| Compound | Symmetry | Case | measured | Method | Remark | Result |
|---|---|---|---|---|---|---|
| trigonal Hf₂TiCN₂ | P-3m1 | (10-10) surface plane, 11.0 Å film | - | MS2 | - | DOS near EF (about ±0.2 eV) 0.320 states/eV per atom |
| Mn2Fe3 | C2/m | - | Mn2Fe3 (alloy, Fm-3m): bulk modulus 123 GPa (293 K, ultrasonic pulse-echo overlap) | MEAM (force field) | - | bulk modulus 153 GPa |
| FeNiI4 | - | sheet | - | GGA-PBE | doubtful: the moment doesn't fit the electron count, so bands are partly filled on this k-mesh | computed electronic gap between occupied and empty levels 0.000 eV |
| TiVO4 | Cmmm | neutral V-on-Ti antisite, 24-atom cell | - | GGA-PBEsol | - | total magnetization of the cell 4.999 μ_B; largest local magnetic moment (spin contribution) 0.997 μ_B |
| monoclinic MgZn₄CdO₆ | Cm | - | - | GGA-PBEsol | - | average volume per atom 12.5 Å3/atom |
| monoclinic ScBi₂SbTe₆ | Cm | - | - | PET-MAD-S 1.6+D3(BJ) (machine-learned potential) | - | average volume per atom 33.0 Å3/atom |
| orthorhombic InAl₂N₃ | Cmc2₁ | - | - | r²SCAN+D3(BJ) | - | static dielectric constant κ 9.6 |
| trigonal ZrMoS₃Te | P3m1 | tantalum on the zirconium site (Ta_Zr), 1 in 4 | - | MACE-MPA-0 (machine-learned potential) | doubtful: it includes the strain energy of another functional's geometry | ΔE_sub 0.81 eV |
| tetragonal AgInS₂ | - | (110) surface plane, 6.2 Å film | - | PBEsol+D3(BJ) | doubtful: it includes the strain energy of another functional's geometry | surface energy γ 0.66 J m-2 |
| monoclinic TiNbAl₆ | C2/m | - | - | PW91 | - | DOS near EF (about ±0.4 eV) 0.324 states/eV per atom |
| ilmenite-type ZnSnO3 | R-3 | (0001) surface, 18.7 Å film | - | rigid-ion Morse (force field) | - | surface energy γ 0.87 J m-2 |
| TaV | Cmmm | (100) surface, 6.4 Å film | - | GGA-PBE | - | ⟨dNN⟩ 2.619 Å; separation of the film's two opposite outermost atomic planes 4.698 Å; shortest nearest-neighbor distance 2.567 Å |